Within r2SCAN, the (11-20) surface of GaAlPAs (space group P3m1) (7.9 Å film) is found to have a calculated bandgap of 2.0 eV.

A (110) thin film of LiAlF4 (lithium aluminum fluoride) (approximately 9 Å thick) was studied in HSE06@PBE, where its calculated bandgap equals 8.9 eV.

Within PBE+D3(BJ), a sheet of WSSe (space group R3m) (2 layers) is found to have a calculated bandgap of 1.1 eV. In the lab, WSSe (R3m) shows an optical gap of 1.77 eV (film, 1 layer, 295 K, micro-photoluminescence peak).

Within HSE03, a sheet of BiSb7Te12 (space group R3m) (1 layer) is found to have a calculated bandgap of 1.0 eV.